DFT results

BeZnS2 (space group Pmn21, No. 31) by DFT (r2SCAN) → mean electronic relative permittivity 5.216, long-wavelength refractive index (mean over directions) 2.284
ordered Cd0.5Hg0.5S0.5Te0.5 (space group Pmm2, No. 25), +1.6% (001) biaxial strain by GAM → volume 33 Å³/atom
germanium(IV) oxide (space group Cc, No. 9) by hybrid DFT (HSE06) → calculated band gap 5.6 eV; vs observed: GeO2 (rutile, P42/mnm): band gap 4.6 eV (single crystal, spectroscopic ellipsometry)
Ag3ZnIn2 (space group P4/mmm, No. 123), same cell size and shape as Mg3ZnIn2 by DFT-LDA → density of states within about 0.2 eV of the Fermi level 0.331 states/eV per atom
TiW2 (space group P-3m1, No. 164) by MS1 → energy of formation -0.1 eV/atom
Na2NiZnO4 (space group P2/m, No. 10), uniaxial strain ε = -2.4% along [100] by hybrid DFT (HSE06) → energy relative to the unstrained cell 3.954 meV/atom, uniaxial stress, positive in tension -5.330 GPa
MgHg4STe4 (space group I-4m2), +0.75% biaxial strain in the (001) plane by DFT (r2SCAN) → strain normal to the (001) plane -1.098 %
CaNiSn3 (space group I4mm, No. 107) by HISS+SOC → volume 23 Å³/atom